Compound & Space group & measured & Theory & Remark & Result \\
\hline
BaO$_{16}$Ta$_6$ & Amm2 & - & HSE & - & calculated least direct gap 4.45 eV \\
AsBe$_2$Ge$_2$P$_3$ & C2 & - & HSE & - & calculated least direct gap 1.79 eV \\
antiperovskite Li3OBr & Pm-3m & - & HSE & - & calculated least direct gap 5.90 eV \\
GaMg$_2$N$_4$Sb & Pmn2$_1$ & - & HSE & - & calculated least direct gap 2.70 eV; calculated band gap with spin-orbit coupling 2.69 eV; density 4.81 g/cm³; energy above competing phases 30 meV/atom \\
Cr$_3$GaMg$_2$S$_8$ & R-3m & - & HSE & - & calculated least direct gap 2.37 eV \\
Sr2MgBi2 & Cmc21 & - & HSE & - & calculated least direct gap 1.01 eV \\
AlBaF$_5$ & P2$_1$2$_1$2$_1$ & - & r²SCAN & - & calculated least direct gap 8.69 eV \\
CuNdS$_2$ & P2$_1$/c & - & HSE & 4f levels left out & calculated least direct gap 2.15 eV; calculated band gap with spin-orbit coupling 2.14 eV \\
As$_2$CaZn$_2$ & P-3m1 & - & HSE & - & calculated least direct gap 1.29 eV; calculated band gap with spin-orbit coupling 1.18 eV \\
Nd$_4$O$_{14}$Sn$_3$Ti & R-3m & - & HSE & 4f levels left out & calculated least direct gap 4.48 eV \\
MgCd3Se4 & P-43m & - & HSE & - & calculated least direct gap 2.04 eV \\
Ca$_2$O$_4$Zr & Pbam & - & HSE & - & calculated least direct gap 5.47 eV \\
Sb2Te2S & Pnma & - & HSE & - & calculated least direct gap 0.89 eV \\
AlCdCuS$_3$ & C222$_1$ & - & HSE & - & calculated least direct gap 2.43 eV; calculated band gap with spin-orbit coupling 2.41 eV; density 3.98 g/cm³; energy above competing phases 20 meV/atom \\
NiO$_{28}$Ti$_4$V$_7$ & R3 & - & HSEsol & - & calculated least direct gap 2.31 eV; density 2.83 g/cm³; energy above competing phases 106 meV/atom \\
Cl$_2$SiY$_2$ & R-3m & - & HSE06+D3 & - & calculated least direct gap 0.81 eV; calculated band gap with spin-orbit coupling 0.26 eV; density 3.65 g/cm³; energy above competing phases 18 meV/atom \\
InS & R-3m & InS (Pnnm): smallest direct gap 2.44 eV (single crystal, 300 K, optical measurements); InS (β, orthorhombic, Pnnm): band gap 2.07 eV (indirect) & HSE & - & calculated least direct gap 1.60 eV; calculated band gap with spin-orbit coupling 1.61 eV \\
Ag$_2$HgS$_3$SeSi & Cm & - & HSE & - & calculated least direct gap 1.58 eV \\
Al$_2$S$_5$Zn$_2$ & P2$_1$ & - & HSE & - & calculated least direct gap 4.23 eV; density 3.02 g/cm³; energy above competing phases 21 meV/atom \\
HfO$_4$Sn & Cmmm & - & HSE & - & calculated least direct gap 4.15 eV; calculated band gap with spin-orbit coupling 4.16 eV; density 8.11 g/cm³; energy above competing phases 23 meV/atom \\
C$_2$O$_2$Rb & C2/m & - & HSE & - & calculated least direct gap 4.31 eV; calculated band gap with spin-orbit coupling 4.20 eV \\
CaZrTeO6 & P312 & - & HSE & - & calculated least direct gap 4.75 eV \\
InNbO$_4$ & C2/m & - & HSE & - & calculated least direct gap 5.38 eV \\
Ag2Se & Pnma & Ag2Se (P212121): band gap 0.2 eV (polycrystal), band gap 0.07 eV (approximate) & HSE & - & calculated least direct gap 0.32 eV; calculated band gap with spin-orbit coupling 0.18 eV \\
BP$_2$Rb$_3$ & C2/c & - & HSE & - & calculated least direct gap 2.58 eV; calculated band gap with spin-orbit coupling 2.43 eV \\
Bi$_2$GeO$_5$ & Cmc2$_1$ & Bi2GeO5 (orthorhombic, Cmc21): optical gap 3.35 eV (powder, nanostructure, from absorption edge near 370 nm, nanosheet microflowers, UV-vis diffuse reflectance) & HSE & - & calculated least direct gap 3.87 eV; density 7.96 g/cm³; energy above competing phases 20 meV/atom \\
LaO$_{11}$Sr$_2$Ta$_3$ & Immm & - & HSE & - & calculated least direct gap 4.72 eV; calculated band gap with spin-orbit coupling 4.55 eV; density 7.04 g/cm³; energy above competing phases 19 meV/atom \\
CaY2O4 & Fd-3m & - & HSEsol & - & calculated least direct gap 5.92 eV; calculated band gap with spin-orbit coupling 5.80 eV; density 4.35 g/cm³; energy above competing phases 56 meV/atom \\
calcite-type GaBO3 & R-3c & - & HSE & - & calculated least direct gap 6.24 eV; density 4.98 g/cm³; energy above competing phases -8 meV/atom \\
Cu$_2$HfSe$_3$ & Cc & - & r²SCAN & - & calculated least direct gap 1.23 eV \\
O$_8$TiZr$_3$ & I-42m & - & HSE & - & calculated least direct gap 5.26 eV; density 5.67 g/cm³; energy above competing phases 34 meV/atom \\
Bi$_2$Ca$_2$OSr$_2$ & I4/mmm & - & HSE & - & calculated least direct gap 1.48 eV; calculated band gap with spin-orbit coupling 0.78 eV; density 5.69 g/cm³; energy above competing phases -49 meV/atom \\